MnBa$_2$HgO$_4$ in P4/mmm was studied in RPBE+U, where its total magnetic moment per atom equals 0.37 μB per atom.

Within DFT-PBEsol, chromium disulfide in Fd$\bar{3}$m (+1.5% (001) biaxial strain) is found to have a total magnetic moment per atom of 0.67 μB per atom.

Sn$_2$CdMnO$_6$ in R3 (constrained to the CaCdSn$_2$O$_6$ lattice) was studied in DFT-PBE, where its total magnetic moment per atom equals 0.50 μB per atom.

Within WC, PtCo$_2$Fe$_3$ in P4/mmm is found to have a total magnetic moment per atom of 2.00 μB per atom.

Within DFT-PBEsol, FeZnO2 in C2/m (remark: not the ground state) is found to have a total magnetic moment per atom of 0.00 μB per atom.

Within DFT-PBE, Cu2NiSe3 in P-6m2 (at 3 GPa) (remark: doubtful) is found to have a total magnetic moment per atom of 0.10 μB per atom.

L12 Ni3Mn in Pm-3m (-1% biaxial strain in the (111) plane) was studied in DFT-PBE, where its total magnetic moment per atom equals 1.13 μB per atom. In experiments on unstrained Ni3Mn (Cu3Au type, Pm-3m), the saturation moment per atom is 1.1 μB (0 K, ordered).

Within DFT-PBEsol, FeNi$_3$ in R$\bar{3}$m (pressure: 9 GPa) is found to have a total magnetic moment per atom of 1.03 μB per atom. In experiments on FeNi3 (Cu3Au type, Pm-3m) at ambient pressure, the saturation moment per atom is 1.2 μB (ordered, approximate).

Within DFT-PBE, MnPdPtCo in Pmmm is found to have a total magnetic moment per atom of 0.00 μB per atom.

Within DFT (LDA), Sn$_6$Mn$_6$Sc in P6/mmm is found to have a total magnetic moment per atom of 0.95 μB per atom.

CoVN2 in R-3m was studied in DFT (r2SCAN), where its total magnetic moment per atom equals 0.50 μB per atom.

Ni$_2$PtFe$_4$ in R$\bar{3}$m was studied in SCAN, where its total magnetic moment per atom equals 1.99 μB per atom.

2H-barium manganite in P6$_3$/mmc was studied in rev-vdW-DF2 (remark: not the ground state), where its total magnetic moment per atom equals 0.60 μB per atom.

Within DFT-PBEsol, Co$_3$Mn in P$\bar{6}$m2 (remark: doubtful) is found to have a total magnetic moment per atom of 0.62 μB per atom. In experiments on Co0.75Mn0.25 (alloy, Fm-3m), the saturation moment per atom is 0.5 μB (magnetisation).

Within DFT-PBE, Mn$_3$S$_2$Se in I$\bar{4}$m2 (-2.4% (001) biaxial strain) (remark: not the ground state) is found to have a total magnetic moment per atom of 2.47 μB per atom.

Within WC, Ba2TiFeO6 in P4/mmm (on the lattice of Sr2TiFeO6) is found to have a total magnetic moment per atom of 0.33 μB per atom.

Ni$_2$FeMn in Pmmm was studied in DFT (LDA) (remark: not the ground state), where its total magnetic moment per atom equals 1.38 μB per atom.

RuTiSr$_2$O$_6$ in I4/m was studied in DFT (r2SCAN), where its total magnetic moment per atom equals 0.20 μB per atom.

NbV$_2$TiO$_8$ in Cmm2 (strained +4.5% in shear between [001] and [100]) was studied in r2SCAN+rVV10, where its total magnetic moment per atom equals 0.25 μB per atom.

Within DFT-PBEsol, Pd$_6$PtCo$_7$ in P4/mmm is found to have a total magnetic moment per atom of 1.15 μB per atom.

Within TPSS, Y2FeAlO6 in Fm-3m is found to have a total magnetic moment per atom of 0.10 μB per atom.

Within DFT-PBE, Lu5Ni2Sb in I4/mcm is found to have a total magnetic moment per atom of 0.00 μB per atom.

Within WC, CuCoAl$_2$ in P4/mmm (constrained to the Ti$_2$CoCu lattice) is found to have a total magnetic moment per atom of 0.11 μB per atom.

Within WC, rhombohedral LaFeO3 in R-3c (at 6 GPa) is found to have a total magnetic moment per atom of 0.00 μB per atom. Experiment gives LaFeO3 (orthorhombic perovskite, Pnma) at ambient pressure a saturation moment per atom of 0.0088 μB (single crystal, in a saturating field, weak ferromagnetic moment of canted antiferromagnet).

fcc cobalt was studied in vdW-DF2, where its total magnetic moment per atom equals 1.68 μB per atom. In the lab, it shows a saturation moment per atom of 1.7 μB (fcc, bulk phase value).

Ni$_4$Pd$_3$ in R$\bar{3}$m (FM) was studied in WC, where its total magnetic moment per atom equals 0.51 μB per atom.

Within DFT-PBE, Rh$_3$IrMn$_{11}$ in Fm$\bar{3}$m is found to have a total magnetic moment per atom of 2.60 μB per atom.

VW$_2$AlO$_8$ in P2/c was studied in PBE+U, where its total magnetic moment per atom equals 0.00 μB per atom.

Within DFT (LDA), InVTe3 in P3m1 (+2% biaxial strain in the (0001) plane, other dimensions held) is found to have a total magnetic moment per atom of 0.40 μB per atom.

manganese bismuth in P6$_3$/mmc (+1.2% (0001) biaxial strain) was studied in AM05, where its total magnetic moment per atom equals 1.72 μB per atom. Experiment gives unstrained MnBi (P63/mmc) a saturation moment per atom of 1.98 μB (0 K).

Within DFT-PBEsol, PtFe$_3$Na$_3$O$_8$ in R$\bar{3}$m (remark: not the ground state; doubtful: the cells may be in different spin or electronic states, so their differences needn't come from the stated change) is found to have a total magnetic moment per atom of 0.93 μB per atom.

Within DFT-PBE, NiZnO$_2$ in C2/m (remark: not the ground state) is found to have a total magnetic moment per atom of 0.00 μB per atom.